[GGA-PBE] NW (space group P6_3mc), under biaxial strain of -2.4% in the (0001) plane: average volume per atom = 11 Å³/atom; vs expt.: unstrained NW (P-6m2): volume 10.23 Å³/atom (diffraction)
[DFT-LDA] ordered Cd0.5Zn0.5Te (space group R3m) (remark: without LO-TO splitting): highest optical phonon frequency at Γ = 195 cm⁻¹
[Stillinger-Weber (force field)] ordered ZnTe0.25Se0.75 (space group P-43m): G_H = 32.85 GPa, E_Hill = 85.56 GPa, C11 = 106.4 GPa, C12 = 55.09 GPa, C44 = 38.77 GPa
[PET-MAD-S 1.6 (machine-learned potential)] CuSe (space group P4/nmm) (remark: doubtful: it includes the strain energy of another functional's geometry): relative energy E_rel (reference: P63/mmc structure) = 51.00 meV/atom